At the r2SCAN meta-GGA level, CaMgS4Si (space group #62) shows a net magnetization of 0.00 μB/atom. At the r2SCAN meta-GGA level, the neutral N vacancy (V_N) in Li17N17Zr9 (space group #160) (μ_N at the N-rich limit) shows a formation enthalpy of 3.66 eV. At the r2SCAN meta-GGA level, CsCl-type FeRh shows an atomic volume of 13.4 Å^3/atom. Experiment gives it a volume of 13.41 Å³/atom (diffraction). According to HSE06+D3, AlLuTe3 (space group #12) has a computed energy gap of 1.40 eV. At the HSE06 hybrid DFT level, ZnGa2SiAs4 (space group I-42m) shows a computed energy gap of 1.62 eV. According to HSE06 hybrid DFT, CsKSi2 (space group #15) has a computed energy gap of 1.80 eV. According to DFT (PBEsol), Al2Re3Si4 (space group #12) has a ρ of 10.10 g/cm^3, an E_compound − E_competing phases of 59 meV/atom and a density of states at the Fermi level of 0.28 per eV per atom. At the r2SCAN+rVV10 level, AgAlSSe (space group #33) shows a ρ of 4.51 g/cm^3, an E_compound − E_competing phases of 3 meV/atom and an E_coh per atom of 3.97 eV per atom. According to r2SCAN meta-GGA, Ga3Ge2O14Sr3Ta (space group #150) has a shallow-donor binding energy in the hydrogenic effective-mass approximation of 56.7 meV, a hydrogenic donor radius of 9.9 Å and an ε_static (point-charge screening) of 13.2. According to r2SCAN meta-GGA, Bi2Si2O7 (space group Aea2) has a computed energy gap of 3.70 eV. At the r2SCAN+rVV10 level, TiF6 (space group C2/m) shows an enthalpy of formation of -2.42 eV per atom. At the r2SCAN meta-GGA level, a (130)-oriented I3TaTe surface (space group #15) shows a surface energy of 0.04 J m-2. According to HSE06 hybrid DFT, KO6SnTiY (space group #14) has a computed minimum direct band gap of 4.08 eV. At the r2SCAN meta-GGA level, chalcopyrite GaLiTe2 shows a r2SCAN high-frequency relative permittivity of 6.66. At the r2SCAN meta-GGA level, the (110) surface of MgAl2SnN4 (space group Pmn21) shows an ionisation energy of 5.43 eV. At the RPBE level, Pd5Se2 (space group #15) (remark: +4.18 eV on another face) shows a RPBE Ead(OOH) of 4.51 eV. According to r2SCAN meta-GGA, a (031)-oriented B6CuNi5 surface (space group #38) (nonmagnetic calculation) has a surface energy of 1.72 J m-2. At the r2SCAN+rVV10 level, AgAl(CO3)(OH)2 (space group Imma) shows an enthalpy of formation of -1.66 eV per atom. At the r2SCAN meta-GGA level, Cu3Mn2O4S3Sr3 (space group #3) shows an enthalpy of formation of -1.78 eV per atom. At the r2SCAN meta-GGA level, Sc2NiCu3 (space group R-3m) shows an atomic volume of 14.4 Å^3/atom. According to DFT (PBEsol), a (310)-oriented cubic NaO3W surface has a surface energy of 1.24 J m-2. According to r2SCAN meta-GGA, HfNTi (space group #65) has a net magnetization of 0.00 μB/atom. At the HSE06 hybrid DFT level, CdI4InNa (space group #62) shows a computed energy gap of 2.49 eV. According to an estimate of Ce³⁺'s light (r2SCAN+U ΔSCF and a learned potential's force constants), BaGaLiN2 (space group #14) has an estimated Stokes shift of the Ce³⁺ emission of 0.49 eV and an estimated FWHM of each of the two Ce³⁺ emission bands at 300 K of 286 meV.